According to LDA, 2H-SnS2 (P-3m1) (under an applied pressure of 6 GPa) has a volume of 19.5 Å³/atom. When Sn (I41/amd) is measured, the volume is 27.05 Å³/atom (diffraction). According to PET-OMAD-S (machine-learned potential), β-Sn (I41/amd) has a volume of 26.8 Å³/atom. In the lab, PbSe (Fm-3m) at ambient pressure shows a volume of 28.67 Å³/atom (298 K, diffraction). At the PET-OMAD-S (machine-learned potential) level, clausthalite (PbSe) (under an applied pressure of 8 GPa) shows a volume of 25.1 Å³/atom. At the PBEsol level, GaAl2P3 (P3m1) shows a volume of 20.4 Å³/atom.